With EAM (force field), we obtain for Fe3Mo (space group P6_3/mmc, No. 194) a V/N of 13 Å³/atom. With r2SCAN meta-GGA, we obtain for Ta7Co (space group Pm-3) (-0.75% biaxial strain in the (001) plane) a V/N of 17 Å³/atom. With DFT (PBEsol), we obtain for AgMg2O6I (space group R3, No. 146) (R3 ordering, 88% unlike pairs) a V/N of 12 Å³/atom. With r2SCAN meta-GGA, we obtain for AlAgPtRh (space group F-43m, No. 216) a V/N of 15 Å³/atom. With r2SCAN meta-GGA, we obtain for SnGa5Ba5 (space group P-6m2, No. 187) a V/N of 31 Å³/atom. Calculations on BiRbS2 (space group R3m, No. 160) with WC yield a V/N of 28 Å³/atom. Calculations on InFeMn (space group Pnma, No. 62) with SevenNet-l3i5 (machine-learned potential) (remark: doubtful: it relaxed to a cell whose proportions differ from the given one's by over 8%) yield a V/N of 16 Å³/atom. Calculations on CaPbTi2O6 (space group Amm2) with r2SCAN meta-GGA yield a V/N of 12 Å³/atom. Calculations on Co3FeSi2 (space group C2/m, No. 12) (C2/m ordering, 41% unlike pairs) with r2SCAN meta-GGA (remark: doubtful) yield a V/N of 11 Å³/atom. With PET-OMat-S+D3(BJ) (machine-learned potential), we obtain for C6Cl6 (space group P21/c) a V/N of 19 Å³/atom. Calculations on Al3Co2W3 (space group P-62m, No. 189) (+2.4% (11-20) biaxial strain) with r2SCAN meta-GGA yield a V/N of 15 Å³/atom. With DFT (PBEsol), we obtain for CuW9 (space group Cmmm, No. 65) a V/N of 15 Å³/atom. Calculations on ZnMnPb2O2SeS (space group P3m1, No. 156) with DFT (PBEsol) yield a V/N of 20 Å³/atom. Calculations on CaInSeS (space group R3m) with DFT-LDA yield a V/N of 23 Å³/atom. Calculations on Xe (space group P6_3/mmc, No. 194) (at 6 GPa) with rev-vdW-DF2 yield a V/N of 38 Å³/atom. With DFT (PBEsol), we obtain for GaAlZn4O7 (space group P6_3/mmc, No. 194) (+3% (0001) biaxial strain) a V/N of 11 Å³/atom. Calculations on Al2Ni3PdSc2 (space group P3m1, No. 156) with DFT (PBEsol) yield a V/N of 15 Å³/atom. Calculations on Al2B4N3As3 (space group Amm2) with rVV10 yield a V/N of 15 Å³/atom. With HSE06 hybrid DFT, we obtain for NiFe7 (space group Pmmm, No. 47) a V/N of 12 Å³/atom. Calculations on Ni5PtFe2 (space group Cmmm, No. 65) with EAM (force field) yield a V/N of 11 Å³/atom. With r2SCAN meta-GGA, we obtain for MgGeTe2 (space group P4/mmm, No. 123) a V/N of 26 Å³/atom. Calculations on SbAlCl6 (space group C2/m, No. 12) (-1% (010) biaxial strain) with HSE06+D3 yield a V/N of 32 Å³/atom. Calculations on Fe (space group Fm-3m) (+1.5% uniaxial strain along [111]) with DFT (PBEsol) yield a V/N of 10 Å³/atom. In the lab, unstrained Fe (Fm-3m) shows a volume of 11.58 Å³/atom (diffraction). With DFT (PBEsol), we obtain for Al5NiIrRu3 (space group P4mm, No. 99) a V/N of 13 Å³/atom.